Computed values

| crystal | symmetry | system | measured | theory | remark | result |
|---|---|---|---|---|---|---|
| Mg2In3GaO8 | R-3m | -3.6% biaxial strain in the (11-20) plane, other dimensions held | - | r²SCAN | - | mean nearest-neighbour distance 1.985 Å; minimum distance from O to its nearest neighbors 1.903 Å; maximum distance from O to its first-shell neighbors 2.143 Å |
| zinc-blende BP | - | -1.2% uniaxial strain parallel to [001] | unstrained BP (zinc blende, F-43m): highest zone-centre phonon = 794 cm⁻¹ (300 K, Raman scattering) | r²SCAN | without LO-TO splitting | highest Γ-point phonon frequency 827 cm-1 |
| tetragonal TaP | I4_1md, #109 | -1.6% uniaxial strain parallel to [110] | unstrained TaP (I41md): highest zone-centre phonon = 411 cm⁻¹ (single crystal, Raman at room temperature) | PBEsol | without LO-TO splitting | highest Γ-point phonon frequency 412 cm-1 |
| YPd6Si | P4/mmm | - | - | HSE12s | - | density of electronic states g(E) within roughly 0.2 eV on either side of the Fermi level 0.197 states/eV per atom |